Computed values

- Y3Cu2In9 [Immm]: r2SCAN interband contribution to ε2 at 0.5 eV 65, interband contribution to ε2 at 0.75 eV 52, interband contribution to ε2 at 1 eV 44, interband contribution to ε2 at 1.25 eV 36, interband contribution to ε2 at 1.5 eV 34, interband contribution to ε2 at 2 eV 25
- AgCrMo2O8 [#164]: r2SCAN+U maximum sphere-projected spin moment 2.37 μB
- Cs2NaHgF6 [#225]: r2SCAN spontaneous magnetization 0.065 T, degree of spin polarisation at the Fermi energy -100 %
- K3(HF)2(HSO4)(SO4) [#5]: r2SCAN elastic shear modulus 11.3 GPa, modulus of elasticity in tension 29.2 GPa, Poisson's coefficient ν 0.30, mass density 2.39 g/cm³, hydrostatic bulk modulus 23.6 GPa, Ranganathan–Ostoja-Starzewski anisotropy index 0.39
- Ba3Ga4O9 [#2]: r2SCAN B0 77 GPa
- C32H30Cl4N4O4 [#2]: r2SCAN+rVV10 electron mass 8° off the a-axis 1.6 mₑ, me* at 9° from b 6.4 mₑ
- CaMgZnGa [#216]: r2SCAN avg. Bader charge (Ca) 1.26 e, avg. Bader charge (Mg) 1.47 e, avg. Bader charge (Zn) -1.11 e, avg. Bader charge (Ga) -1.62 e
- C16H8N4O4 [#2]: r2SCAN+rVV10 hull distance 221 meV per atom, crystal binding energy relative to isolated atoms 5.60 eV atom⁻¹, mass density 1.75 g/cm³
- CsTbSiS4 [#19]: r2SCAN+rVV10 volume per atom 26.4 Å³ per atom [observed: volume = 26.80 Å³/atom (diffraction)]
- Cs2Ba2US6 [C2/m]: r2SCAN+rVV10 formation enthalpy -1.83 eV atom⁻¹
- In7Sn5 [Pmm2]: r2SCAN volume per atom 26.9 Å³ per atom
- murdochite-type Ni6MnO8 [#225]: r2SCAN+U absolute value of eQV_zz/h at the manganese nucleus 0.605 MHz, highest ν_NQR(Mn) 0.182 MHz
- Ta5W [#12]: r2SCAN C11 314 GPa, C12 174 GPa, C13 162 GPa, C22 320 GPa, C23 164 GPa, C33 314 GPa
- Tl2PbOsO6 [R-3]: HSE06 calculated energy gap 0.56 eV
- TiSiTe6 [#12]: r2SCAN+rVV10 minimum titanium–silicon bond distance d_min 2.57 angstrom, minimum silicon–tellurium bond distance d_min 2.66 angstrom, minimum titanium–tellurium bond distance d_min 2.83 angstrom, nearest-neighbour Te–Te distance 2.84 angstrom
- Cd2GeS4 [I-42m]: r2SCAN+rVV10 electric field gradient Vzz at S 11.8 ×10²¹ V/m², electric field gradient asymmetry η at the sulfur nucleus 0.65, absolute value of eQV_zz/h at the sulfur nucleus 19.9 MHz, highest ν_NQR(S) 10.6 MHz
- SrCuGa2Si [#44]: r2SCAN C44 45.8 GPa, C55 57.6 GPa, C66 43.3 GPa
- Ag2HfF6 [#136]: r2SCAN calculated minimum direct band gap 2.73 eV, calculated SOC-corrected band gap 2.66 eV
- SmTbS3 [#62]: r2SCAN (remark: 4f levels left out) hull distance 0.0 meV per atom, mass density 6.02 g/cm³
- MgPd4Sb [#12]: r2SCAN average Bader volume per Mg atom 5.4 Å^3, average Bader volume per Pd atom 18.2 Å^3, average Bader volume per Sb atom 18.7 Å^3
- BaCuCmSe3 [Cmcm]: r2SCAN+rVV10 formation enthalpy -1.79 eV atom⁻¹
- Gd2PtAl4Ge2 [#139]: r2SCAN electronic density of states N(EF) with SO coupling 0.32 per eV per atom
- Na3AcNp2Te6 [#12]: r2SCAN+rVV10 actinium 6d occupation number per atom 1.9, actinium 5f occupation number per atom 0.4, occupied Ac 5f band centre relative to the VBM -2.97 eV, neptunium 6d occupation number per atom 1.9, neptunium 5f occupation number per atom 4.2, occupied Np 5f band centre relative to the VBM -0.76 eV
- LaIr4In [#216]: r2SCAN real permittivity ε′ at 633 nm -8.8, dielectric loss factor ε″ at 633 nm wavelength 42
- Mg2RuIrSn4 [#38]: r2SCAN avg. Bader charge (Mg) 1.57 e, avg. Bader charge (Ru) -1.45 e, avg. Bader charge (Ir) -1.95 e, avg. Bader charge (Sn) 0.07 e
- YNiCuGa2 [#119]: r2SCAN worst-axis ρ0λ 9.80 ×10⁻¹⁶ Ω m²
- UAsTe [#129]: HSE06 calculated energy gap 0.00 eV [observed: UAsTe (UGeTe type, I4/mmm): band gap = 0 eV (metallic, no gap)]
- Mg2ZrPt9 [P4/mmm]: r2SCAN mean ε2 over 800–2500 nm (interband only, no Drude term) 31
- monoclinic TlGaS2 [C2/c]: r2SCAN+rVV10 elastic shear modulus 11.2 GPa, modulus of elasticity in tension 30.8 GPa, Poisson's coefficient ν 0.37, mass density 5.71 g/cm³, hydrostatic bulk modulus 39.6 GPa, Ranganathan–Ostoja-Starzewski anisotropy index 3.6 [observed: density = 5.72 g/cm³ (single crystal, 293 K)]
- Ta6RhPt [#200]: r2SCAN (remark: metallic, and in good metals electrons carry most of the heat) ratio of bulk to shear moduli (K/G) 2.10, P-wave velocity VP 4.83 km/s, transverse acoustic velocity 2.61 km/s, mean sound speed 2.91 km/s, ΘD 336 K, lower limit of lattice thermal conductivity 0.84 W/m-K
- Y3Ni6Ge2 [#229]: r2SCAN average Bader volume per Y atom 15.8 Å^3, average Bader volume per Ni atom 13.9 Å^3, average Bader volume per Ge atom 19.0 Å^3
- PbNp2Br8 [#12]: r2SCAN+rVV10 effective mass of electrons 12.00 mₑ